{"formula": "ZrTi3N2", "sg": "Imma", "xc": "LDA", "mean density of states in a window of roughly ±0.4 eV centred on EF [states/eV per atom]": 0.558}
{"formula": "monoclinic InSe", "sg": "C2/m", "xc": "r2SCAN+D3(BJ)", "unit-cell parameter a [angstrom]": 11.72, "unit-cell edge length b [angstrom]": 4.104, "mass density [g/cm3]": 5.990, "nearest-neighbor distance averaged over all atoms [angstrom]": 2.677, "∠(a, c) of the conventional cell [deg]": 110.3, "minimum distance from Se to its nearest neighbors [angstrom]": 2.677, "measured": "InSe (phase not stated): density = 5.55 g/cm³"}
{"formula": "O5 Ta2", "sg": "C2/m", "xc": "HSE06+D3(BJ)", "average volume per atom [Å3/atom]": 13.6, "measured": "O5 Ta2 (Pmmm): volume = 12.73 Å³/atom (diffraction)"}
{"formula": "C1 Hf2 N2 Nb1", "sg": "I4mm", "xc": "vdW-DF3-opt1", "mean density of states in a window of roughly ±0.2 eV centred on EF [states/eV per atom]": 0.297}
{"formula": "WNbRuNi", "sg": "Pmmm", "xc": "r²SCAN", "ΔEf [eV/atom]": -0.06}
{"formula": "HgTe", "sg": "P42/mnm", "case": "+1.5% biaxial strain in the (001) plane, other dimensions held", "xc": "Stillinger-Weber (force field)", "remark": "without LO-TO splitting", "maximum zone-center phonon frequency (no LO-TO splitting) [1/cm]": 196, "measured": "HgTe (zinc blende, F-43m): highest zone-centre phonon = 116 cm⁻¹ (film, 1.5 K, resonant Raman scattering)"}
{"formula": "As1 Na2 O4 Y1", "sg": "P2/m", "xc": "HSE", "electron effective mass [m₀]": 0.46}
{"formula": "Ge1 Hf1 O7 Si1 Sn1", "sg": "P1", "xc": "GGA-PBEsol", "low-frequency dielectric constant": 20.3}
{"formula": "Ag1 Au5 Sn2", "sg": "I4/mmm", "xc": "r²SCAN", "mean density of states in a window of roughly ±0.2 eV centred on EF [states/eV per atom]": 0.333}
{"formula": "Al1 C2 Hf1", "sg": "P4/mmm", "xc": "GGA-PBEsol", "C13 [GPa]": 111.6, "C33 [GPa]": 365.9, "C44 [GPa]": 86.66, "Voigt-Reuss-Hill Poisson ratio ν_VRH": 0.269, "polycrystalline P-wave velocity [km/s]": 6.518, "transverse acoustic velocity vT in polycrystalline form [km/s]": 3.667}
{"formula": "Cd1 La2 O6 V1", "sg": "R-3", "case": "cell parameters taken from MgLa2VO6", "xc": "GGA-PBEsol", "remark": "without LO-TO splitting", "maximum zone-center phonon frequency (no LO-TO splitting) [1/cm]": 793}
{"formula": "O4 Si1 Sn1", "sg": "Cmmm", "case": "under biaxial strain of -1.5% in the (001) plane", "xc": "SevenNet-l3i5 (machine-learned potential)", "energy relative to the unstrained structure [meV per atom]": 4.934, "mean in-plane stress σ∥ (positive = tensile) [GPa]": -5.168}
{"formula": "Zr3MoPd2Si3", "sg": "Amm2", "xc": "GGA-PBEsol", "K0 [GPa]": 180}
{"formula": "As4 Mg1 O8", "sg": "P-1", "xc": "r2SCAN+D3(BJ)-ATM", "computed energy band gap [eV]": 1.70}
{"formula": "Ba1 Hg1 In1 Pd1", "sg": "R3m", "xc": "LDA", "ΔEf [eV/atom]": -0.53}
{"formula": "2H-SnS2", "sg": "P-3m1", "xc": "HSE06+D3(BJ)", "computed minimum direct band gap [eV]": 2.787, "measured": "smallest direct gap = 2.88 eV (CdI2 type (C6), direct transition, optical absorption)"}
{"formula": "CuCd2As2O8", "sg": "P-1", "xc": "MACE-MPA-0 (machine-learned potential)", "average volume per atom [Å3/atom]": 14.6}
{"formula": "Ba1 Hf1 O8 Sb2", "sg": "C2/m", "xc": "MACE-MPA-0 (machine-learned potential)", "ΔEf [eV/atom]": -2.26}
{"formula": "Ag3 Cu1", "sg": "P-6m2", "xc": "LDA", "ΔEf [eV/atom]": 0.08}
{"formula": "Al1 Cu1 Ga1 Ni1", "sg": "P4mm", "case": "cell parameters taken from PdNiGaAl", "xc": "r²SCAN", "bulk resistivity at room temperature [μΩ-cm]": 9.9}
{"formula": "Si1 Sn1", "sg": "P3m1", "xc": "OFR2", "mean density of states in a window of roughly ±0.2 eV centred on EF [states/eV per atom]": 0.188}
{"formula": "Cd4 S5 Se3 Zn4", "sg": "R3m", "xc": "GGA-PBEsol", "ΔEf [eV/atom]": -0.65}
{"formula": "Al1 Mn1 Ru1", "sg": "P4/nmm", "xc": "r²SCAN", "lowest zone-center optical phonon frequency (negative if imaginary) [1/cm]": 145.7}
{"formula": "Ga1 O1", "sg": "P6_3mc", "xc": "GGA-PBEsol", "computed energy band gap [eV]": 0.00}
{"formula": "CdLaZnIn2", "sg": "I4mm", "xc": "r²SCAN", "mean density of states in a window of roughly ±0.2 eV centred on EF [states/eV per atom]": 0.257, "orientationally averaged unscreened plasma frequency [eV]": 3.941, "free-carrier plasma energy in the ab plane [eV]": 4.496, "ħω_p,c [eV]": 2.481, "direction-averaged ρλ [10⁻¹⁶ Ω m²]": 24.73, "ρ0λ within the basal plane [10⁻¹⁶ Ω m²]": 20.33}
{"formula": "Be3 Hg2 Se6 Zn1", "sg": "P3m1", "xc": "revTPSS", "remark": "doubtful: it includes the strain energy of another functional's geometry", "ΔEf [eV/atom]": -0.46}
{"formula": "Ni1 P1 Sn1", "sg": "F-43m", "xc": "LDA", "lowest zone-center optical phonon frequency (negative if imaginary) [1/cm]": 147.8}
{"formula": "C4 Si1 Ti1 V2", "sg": "P3m1", "case": "cell parameters taken from Ta2TiSiC4", "xc": "r²SCAN", "mean density of states in a window of roughly ±0.2 eV centred on EF [states/eV per atom]": 0.538}
{"formula": "Mo3 N2 W1", "sg": "Pmm2", "case": "uniaxial strain ∥ [001]: +2%", "xc": "PET-OMat-S (machine-learned potential)", "energy relative to the unstrained structure [meV per atom]": 4.928, "uniaxial stress σ (positive in tension) [GPa]": 6.457}
{"formula": "Mo1 Se3 Te1 Zr1", "sg": "P3m1", "xc": "r2SCAN+rVV10", "unit-cell parameter a [angstrom]": 3.517, "c-axis length [angstrom]": 13.46, "mass density [g/cm3]": 6.355, "nearest-neighbor distance averaged over all atoms [angstrom]": 2.650, "minimum distance from Te to its nearest neighbors [angstrom]": 2.904, "maximum first-shell bond length around tellurium [angstrom]": 2.904}
{"formula": "Ni2 Si2 Yb1", "sg": "I4/mmm", "case": "under biaxial strain of +1.5% in the (100) plane", "xc": "r²SCAN", "lowest zone-center optical phonon frequency (negative if imaginary) [1/cm]": 125.8}
{"formula": "La1 Pt3 Rh2", "sg": "Cmmm", "xc": "PBEsol+SOC", "mean density of states in a window of roughly ±0.4 eV centred on EF [states/eV per atom]": 0.822}